Crystal	Symmetry	Case	Method	Remark	Result	expt.
Sr$_{2}$Au$_{2}$Al(100) surface	Fdd2	slab thickness = 5.4 Å	r2SCAN meta-GGA	-	E$_{vac}$ − E$_{F}$ 2.8 eV	-
La4In2O	I4/mmm	-	DFT (PBEsol)	without LO-TO splitting	highest phonon wavenumber at q = 0 (without LO–TO splitting) 343 cm^-1	-
TaFe4Al3	P4/mmm	(110) surface, 6.2 Å film	r2SCAN meta-GGA	-	⟨d$_{NN}$⟩ 2.507 angstrom; distance between the top and bottom atomic planes of the slab 4.681 angstrom; minimum atomic pair distance r$_{min}$ 2.461 angstrom	-
Ta3Nb2W5	P2/m	(110) surface, 7.1 Å film	r2SCAN meta-GGA	doubtful	D(E) averaged from about 0.2 eV below to about 0.2 eV above E$_{F}$ 0.874 states/eV per atom	-
antifluorite Li$_{2}$O	-	-	HSE06 hybrid DFT	-	calculated largest energy gap near the Fermi level 6.636 eV; calculated energy separation between the highest filled and lowest empty states 6.636 eV	band gap 8.0 eV
K$_{2}$VBr$_{6}$	-	(111)-cut slab, around 12 Å in thickness, indices relative to the ordered structure's axes, outermost K exchanged for Ag	DFT (PBEsol)	-	D(E) averaged from about 0.2 eV below to about 0.2 eV above E$_{F}$ 0.661 states/eV per atom; electron spin polarization in an energy window around E$_{F}$ 99.98 %; max. atomic spin moment m$_{s}$ 1.046 Bohr magnetons	-
CaCuBi	P31m	neutral Ca vacancy, supercell of 27 atoms	r2SCAN meta-GGA	doubtful: the result may have an error that comes from the set-up or the analysis	average outward breathing displacement of the defect's nearest neighbours -0.029 angstrom	-
Rb$_{2}$WF$_{4}$Cl$_{2}$(010) surface	C2/m	slab thickness = 12.3 Å	DFT (PBEsol)	-	D(E) averaged from about 0.2 eV below to about 0.2 eV above E$_{F}$ 1.199 states/eV per atom	-
LiCaAs(001) surface	P4/nmm	slab thickness = 13.7 Å	HISS	-	calculated band-gap energy 1.7 eV	-
Sr$_{2}$TiPtO$_{6}$(100) surface	I4/m	slab thickness = 11.0 Å	r2SCAN meta-GGA	-	valence band maximum below the vacuum level 5.7 eV	-
Ta8Ni3Pt	P422	-	r2SCAN meta-GGA	-	cell volume per atom 16 Å³/atom	-
α-Ti	-	Zn on a lattice site, substituted fraction x = 1/36	r2SCAN+rVV10	-	D(E) averaged from about 0.4 eV below to about 0.4 eV above E$_{F}$ 1.091 states/eV per atom	-